trigonal Al4YBN6 (space group No. 156) was studied in HSE06@PBE, where its calculated smallest valence-to-conduction band gap at the same k-point equals 3.349 eV.
orthorhombic Al<sub>3</sub>BN<sub>4</sub> (space group Cmc2<sub>1</sub>) was studied in DFT (PBE), where its calculated smallest valence-to-conduction band gap at the same k-point equals 3.890 eV.
Within PBE0@PBE, CaSnO2 (space group P4mm) (on the lattice of PbSnO2) is found to have a calculated smallest valence-to-conduction band gap at the same k-point of 3.408 eV.
cubic TiHfSnPbO<sub>6</sub> (space group F-43m) was studied in WC, where its calculated smallest valence-to-conduction band gap at the same k-point equals 2.026 eV.
Within GW (G0W0 from LDA), WMoS3Se (space group P3m1) (remark: doubtful) is found to have a calculated smallest valence-to-conduction band gap at the same k-point of 2.045 eV.
A 2D form of GeSb<sub>2</sub>S<sub>2</sub>Te<sub>2</sub> (biaxial strain ε<sub>∥</sub> = -0.8%) was studied in DFT-LDA, where its calculated smallest valence-to-conduction band gap at the same k-point equals 0.938 eV.
alpha-quartz SiO<sub>2</sub> (+2.4% (0001) biaxial strain) was studied in HSE06@PBE, where its calculated smallest valence-to-conduction band gap at the same k-point equals 7.857 eV. Measurements on unstrained SiO2 (P42/mnm) find an optical gap of 8.75 eV (single crystal, 290 K, optical absorption threshold).
Within GW (G0W0 from PBE), HgO (space group P3221) (-0.75% biaxial strain in the (0001) plane) is found to have a calculated smallest valence-to-conduction band gap at the same k-point of 2.164 eV.
trigonal Hg<sub>2</sub>ZnSTe<sub>2</sub> (space group P3m1) was studied in r²SCANh (remark: doubtful: the run may have ended in a false, metastable or unconverged electronic or spin state), where its calculated smallest valence-to-conduction band gap at the same k-point equals 0.262 eV.
Within RPBE, HfZrO4 (space group Pc) is found to have a calculated smallest valence-to-conduction band gap at the same k-point of 3.959 eV.
trigonal ScGe<sub>2</sub>SbTe<sub>5</sub> (space group P3m1) was studied in rev-vdW-DF2, where its calculated smallest valence-to-conduction band gap at the same k-point equals 0.417 eV.
Within r2SCAN meta-GGA, tetragonal barium molybdenum sulfide BaMoS<sub>4</sub> (space group I4<sub>1</sub>/a) (uniaxial [001] strain of -3%, laterally clamped) is found to have a calculated smallest valence-to-conduction band gap at the same k-point of 1.353 eV.
trigonal barium zinc oxide BaZnO<sub>2</sub> (space group P3m1) (at 0.5 GPa) was studied in HSE06@PBE, where its calculated smallest valence-to-conduction band gap at the same k-point equals 2.705 eV.
monoclinic Ga<sub>4</sub>In<sub>4</sub>SSe<sub>7</sub> (space group Pm) (uniaxially strained by -2.4% along [010]) was studied in HSE06@PBE, where its calculated smallest valence-to-conduction band gap at the same k-point equals 1.403 eV.
hexagonal B<sub>4</sub>N<sub>3</sub>As (space group P-6m2) (lattice fixed to that of B<sub>4</sub>N<sub>3</sub>P) was studied in HSE06 hybrid DFT, where its calculated smallest valence-to-conduction band gap at the same k-point equals 0.680 eV.
Within rev-vdW-DF2, monoclinic Mo<sub>4</sub>S<sub>3</sub>Se<sub>4</sub>Te (space group Pm) is found to have a calculated smallest valence-to-conduction band gap at the same k-point of 1.144 eV.
CuAu-I AlGaAs<sub>2</sub> (uniaxial [100] strain of +3%, laterally clamped) was studied in HSE06@PBE, where its calculated smallest valence-to-conduction band gap at the same k-point equals 1.657 eV.
trigonal barium strontium niobium oxide Ba<sub>3</sub>SrNb<sub>2</sub>O<sub>9</sub> (space group P-3m1) was studied in DFT (PBE), where its calculated smallest valence-to-conduction band gap at the same k-point equals 3.001 eV.
Si2GeO6 (space group C222) was studied in PBE0@PBE, where its calculated smallest valence-to-conduction band gap at the same k-point equals 7.390 eV.
Within DFT-LDA, Pb2MoWO8 (space group I-4) is found to have a calculated smallest valence-to-conduction band gap at the same k-point of 2.767 eV.
Within PW91, monoclinic gallium aluminum nitride GaAl<sub>3</sub>N<sub>4</sub> (space group Cm) is found to have a calculated smallest valence-to-conduction band gap at the same k-point of 3.584 eV. In experiments on Al0.75Ga0.25N (alloy, wurtzite, P63mc), the band gap is 5.25 eV (film, 300 K, deep-UV photoluminescence).
Within GLLB-SC, monoclinic SnSi<sub>5</sub>Ge<sub>6</sub> (space group Pm) (uniaxially strained by +1.6% along [100]) is found to have a calculated smallest valence-to-conduction band gap at the same k-point of 0.570 eV.
Within HSE06@PBE, Rb2SeBr6 (space group Fm-3m) is found to have a calculated smallest valence-to-conduction band gap at the same k-point of 3.046 eV.
Within r²SCAN+D3(BJ), trigonal gallium aluminum nitride Ga<sub>2</sub>AlN<sub>3</sub> (space group P3m1) (uniaxial [11-20] strain of +3%, laterally clamped) is found to have a calculated smallest valence-to-conduction band gap at the same k-point of 2.571 eV. Measurements on Ga2AlN3 (alloy, P63mc) find a band gap of 4.09 eV (film, photoluminescence peak).
Within HSEsol, cubic magnesium zinc oxide Mg<sub>3</sub>ZnO<sub>4</sub> (space group Pm-3m) is found to have a calculated smallest valence-to-conduction band gap at the same k-point of 5.163 eV.
cubic barium zirconium titanium oxide Ba<sub>2</sub>ZrTiO<sub>6</sub> (space group Fm-3m) (at 15 GPa) was studied in revPBE, where its calculated smallest valence-to-conduction band gap at the same k-point equals 2.558 eV.
rhombohedral BiSb<sub>3</sub>Se<sub>3</sub>Te<sub>3</sub> (space group R3m) was studied in B3LYP, where its calculated smallest valence-to-conduction band gap at the same k-point equals 0.945 eV.
NaCl-type RbH was studied in HSE06@PBE, where its calculated smallest valence-to-conduction band gap at the same k-point equals 3.824 eV. In experiments on RbH (Fm-3m), the band gap is 4.91 eV (powder, optical transmission).
rhombohedral ScSbSeTe<sub>2</sub> (space group R3m) was studied in rev-vdW-DF2, where its calculated smallest valence-to-conduction band gap at the same k-point equals 0.302 eV.
trigonal lead mercury tin sulfide Pb<sub>4</sub>HgSnS<sub>6</sub> (space group P-3m1) was studied in DFT-LDA, where its calculated smallest valence-to-conduction band gap at the same k-point equals 0.373 eV.
Within HSE06@PBE, α-cristobalite-like CO<sub>2</sub> (-3.6% (001) biaxial strain) is found to have a calculated smallest valence-to-conduction band gap at the same k-point of 9.254 eV.
Within HSE06@PBE, orthorhombic intermetallic BaSrCa<sub>2</sub>Sn<sub>2</sub> (space group Pmn2<sub>1</sub>) (+5.4% [001]/[100] shear strain) is found to have a calculated smallest valence-to-conduction band gap at the same k-point of 0.652 eV.